Computed values

* 1T-stannic selenide in #164: r²SCAN+rVV10 E_f -0.44 eV atom⁻¹; vs experiment: formation enthalpy -124.7 kJ/mol (298 K)
* BaPbAl4O2(BO3)4 in P-1: r2SCAN shear modulus 26 GPa, Young's modulus E 67 GPa
* hexagonal Pt3Sc in #194: r2SCAN volume per atom 15.8 Å³/atom; vs experiment: Pt3Sc (Pm-3m): volume 15.45 Å³/atom (diffraction)
* trigonal In4Pd20B3 in #164, (10-10) face: r2SCAN vacuum work function 4.61 eV